WCl6 (R-3): calculated and measured properties

Lattice constant c: calculated: optB88-vdW 16.68 Å; DFT (PBEsol) 16.86 Å; DFT (PBE) 18.13 Å; optB86b-vdW 16.66 Å; r2SCAN meta-GGA 17.12 Å; LAK 16.74 Å; r2SCAN+D4 16.79 Å; DFT-LDA 15.98 Å; r2SCAN-L 17.02 Å; HSE06 hybrid DFT 18.1 Å; SCAN 16.83 Å; PBE0 18.28 Å; revPBE+D3 16.69 Å; rev-vdW-DF2 16.67 Å | experiment: 16.71 Å (α)
Lattice constant a: calculated: DFT (PBE) 6.86 Å; r2SCAN-L 6.212 Å; rev-vdW-DF2 6.073 Å; PBE+U 6.929 Å; r2SCAN+D4 6.127 Å; optB86b-vdW 6.063 Å; DFT-LDA 5.867 Å; PBE+D3 6.124 Å; DFT (PBEsol) 6.239 Å; HSE06 hybrid DFT 6.83 Å; PBE0 6.843 Å; r2SCAN+D3 6.096 Å; LAK 6.123 Å; r2SCAN meta-GGA 6.255 Å | experiment: 6.088 Å (α); 6.1 Å (α)
Density: calculated: r2SCAN+D4 3.62 g/cm³; r2SCAN+rVV10 3.74 g/cm³; HSE06+D3 3.319 g/cm³; r2SCAN meta-GGA 3.41 g/cm³ | experiment: 3.52 g/cm³ (288 to 298 K)
Formation energy: calculated: DFT (PBE) -0.925 eV/atom; optB88-vdW -1.123 eV/atom; r2SCAN0 -0.975 eV/atom; PBE0 -0.885 eV/atom; HSE06 hybrid DFT -0.887 eV/atom; optB86b-vdW -1.081 eV/atom; HSEsol -0.896 eV/atom; r2SCAN+D4 -1.106 eV/atom; MACE-MPA-0 (a learned potential that was trained on PBE), at its own relaxed structure and not DFT's -0.855 eV/atom; DFT-LDA -1.092 eV/atom; r2SCAN+rVV10, corrected for spin-orbit coupling -1.112 eV/atom; r2SCAN-L -1.056 eV/atom; BEEF-vdW -1.014 eV/atom; r2SCAN meta-GGA -1.056 eV/atom | experiment: -598.3 kJ/mol, or -0.8859 eV/atom (formation enthalpy, 298 K); -602.5 kJ/mol, or -0.8921 eV/atom (formation enthalpy, 298 K); -142 kcal/mol, or -0.88 eV/atom (formation enthalpy, 298 K)
Volume: calculated: DFT (PBE) 35.31 Å³/atom; PET-MAD (a learned potential that was trained on r2SCAN), at its own relaxed structure and not DFT's 27.05 Å³/atom; revPBE+D3 25.25 Å³/atom; HSEsol 28.35 Å³/atom; r2SCAN+D3 25.61 Å³/atom; r2SCAN meta-GGA 27.6 Å³/atom; r2SCANh 27.9 Å³/atom; rVV10 25.1 Å³/atom; DFT-LDA 22.28 Å³/atom; DFT (PBEsol) 27.1 Å³/atom; HSE06 hybrid DFT 34.89 Å³/atom; MACE-MPA-0+D3(BJ) (machine-learned potential) 26.66 Å³/atom; PBE0 35.31 Å³/atom; PET-OMat (a learned potential that was trained on PBE), at its own relaxed structure and not DFT's 33.88 Å³/atom | experiment: 25.50 Å³/atom (diffraction)
Highest zone-center phonon (calculated without LO-TO splitting): calculated: r2SCAN+D3(BJ) 409.7 cm⁻¹; rev-vdW-DF2 397.3 cm⁻¹; HSE06+D3 418 cm⁻¹; PET-OMAD-S+D3(BJ) (machine-learned potential) 404.5 cm⁻¹; rVV10 386.3 cm⁻¹ | experiment: 409 cm⁻¹ (powder, 295 K, FT-Raman)